compound	space group	case	experiment	theory	remark	result
GeZrO4	P2_1/c, #14	-	-	PBEsol	-	CBM effective mass 0.49 m_0
LiCrNbO4	Imma	-	-	LDA	-	crystallographic density D_x 5.018 g/cc; average nearest-neighbour interatomic distance 1.939 Å; unit-cell edge length a 5.890 Å; lattice parameter b 5.927 Å; lattice parameter c 8.184 Å; mean distance d_avg of the 6 nearest atoms from the Cr site 1.975 Å
rock-salt lanthanum monoarsenide	-	pressurized to 1 GPa	LaAs (rock salt, Fm-3m) at ambient pressure: a = 6.14 Å	PBEsol	-	unit-cell edge length a 6.085 Å; crystallographic density D_x 6.303 g/cc; average nearest-neighbour interatomic distance 3.043 Å; smallest first-neighbour distance of lanthanum 3.043 Å; longest La–neighbour distance in the first coordination sphere 3.043 Å; ΔV/V_0 -1.340 %
In2GeSiO7	Cm, #8	-	-	PBEsol	doubtful	harmonic mean of the directional hole effective masses 2.314 m_0
Cs3MgCl5	I4/mcm, #140	-	-	PBE	-	E_f -2.00 eV/atom
Mg3GaC	Pm-3m, #221	-	-	PBE	-	VRH Poisson's ratio 0.218; longitudinal wave speed c_L in a polycrystal 6.423 km s⁻¹; transverse sound velocity v_t of the polycrystalline aggregate 3.855 km s⁻¹; Debye temperature derived from elastic moduli 489.1 K
rutile VO2	P42/mnm	-	-	PET-OMat-S (machine-learned potential)	doubtful: it relaxed to a cell whose proportions differ from the given one's by over 8%	lowest zone-center optical phonon frequency (negative if imaginary) 172.2 cm-1
Li4SiCS6	C2	-	-	PBEsol	-	unit-cell edge length a 11.80 Å; lattice parameter b 6.573 Å; lattice parameter c 7.087 Å; crystallographic density D_x 1.941 g/cc; average nearest-neighbour interatomic distance 2.077 Å; ∠(a, c) of the conventional cell 126.0 degrees
Mo2S3Se	P3m1	+3.6% uniaxial strain along [1-100]	-	PBE+D3(BJ)	-	theoretical minimum direct energy gap 1.152 eV
WGeSi	I4mm, #107	-	-	PBE	-	cell volume per atom 14.5 A^3/atom
Cu2SiO4	I4_1/amd, #141	(001) in-plane biaxial strain of +0.8%	-	PBE	-	unit-cell edge length a 5.435 Å; lattice parameter c 10.82 Å; crystallographic density D_x 4.553 g/cc; average nearest-neighbour interatomic distance 1.742 Å; smallest first-neighbour distance of oxygen 1.658 Å; longest O–neighbour distance in the first coordination sphere 1.658 Å
tungsten(IV) sulfide	P6_3/mmc, #194	(0001) in-plane biaxial strain of +1%	-	LDA	-	lowest zone-center optical phonon frequency (negative if imaginary) 30.72 cm-1
zirconium(IV) oxide	P4_2/nmc, #137	-	volume = 11.13 Å³/atom (diffraction)	PBEsol+U	-	cell volume per atom 11.1 A^3/atom
HgIn2As2Br2	C2, #5	-	-	PBE	-	smallest first-neighbour distance of bromine 2.717 Å; longest Br–neighbour distance in the first coordination sphere 2.873 Å
24R-SiC	R3m	+2.4% biaxial strain in the (0001) plane, other dimensions held	-	MACE-MPA-0 (machine-learned potential)	-	strain energy per atom 21.50 meV per atom; avg. in-plane stress (+ = tension) 12.95 GPa
Ni2In3V3O14	P31m, #157	-	-	PBE+U	-	net magnetization 0.00 μB per atom
Ge3N4	I-43d	-	-	r2SCAN+rVV10	-	CBM effective mass 0.21 m_0
Ga4Te3S	P3m1, #156	-3% equibiaxial strain in (0001), other strain components zero	-	PBE+D3(BJ)	-	strain energy per atom 17.01 meV per atom; avg. in-plane stress (+ = tension) -3.352 GPa
ScGa3O6	Cm	-	-	PBEsol	-	cell volume per atom 10.7 A^3/atom
InAlSb2	R3m, #160	-	-	PBE	-	cell volume per atom 33.2 A^3/atom
NaLi5P2	P3m1, #156	(0001) in-plane biaxial strain of +2%	-	HSE06@PBE	-	theoretical VBM–CBM gap 1.65 eV
W2MoS4Se2	-	two-dimensional crystal	-	PBE	doubtful	electron affinity 4.04 eV
SiGe5N8	Pm	-	-	HSE06@PBE	-	theoretical VBM–CBM gap 4.04 eV
MoAl2	I4_1/amd, #141	(001) in-plane biaxial strain of -1%	-	PBE	-	unit-cell edge length a 3.860 Å; lattice parameter c 24.39 Å; crystallographic density D_x 5.479 g/cc; average nearest-neighbour interatomic distance 2.641 Å; smallest first-neighbour distance of molybdenum 2.637 Å; longest Mo–neighbour distance in the first coordination sphere 3.132 Å
NbW2MoSi8	P2/m, #10	-	-	PBE	-	density of states within about 0.4 eV of the Fermi energy 0.239 states/eV per atom
CdMnSSe	R3m, #160	-	-	r2SCAN	not the ground state	maximum atom-resolved spin moment 4.413 μ_B
Ag3Cu3Bi2	Pmm2	on the lattice of Ag3Cu3Sn2	-	PBE	-	density of states within about 0.2 eV of the Fermi energy 0.273 states/eV per atom
Sn2SeTe	Cm, #8	-1.5% [001] uniaxial strain	-	MACE-MPA-0 (machine-learned potential)	-	strain energy per atom 0.698 meV per atom; uniaxial stress σ (positive in tension) -0.482 GPa
PbSnSe2	R-3m, #166	-	-	PET-OMat-S (machine-learned potential)	-	cell volume per atom 28.9 A^3/atom
CuPtSb	F-43m, #216	-	-	PBE	-	stiffness matrix element C44 9.90 GPa; VRH Poisson's ratio 0.476; longitudinal wave speed c_L in a polycrystal 3.370 km s⁻¹; transverse sound velocity v_t of the polycrystalline aggregate 0.715 km s⁻¹; Debye temperature derived from elastic moduli 90.51 K
In3AlSb4	Pm	+2% uniaxial strain along [100]	-	PBE	-	strain energy per atom 2.408 meV per atom; uniaxial stress σ (positive in tension) 1.126 GPa
B2NP	R3m, #160	-	-	PET-MAD-S 1.6 (machine-learned potential)	-	lowest zone-center optical phonon frequency (negative if imaginary) 308.4 cm-1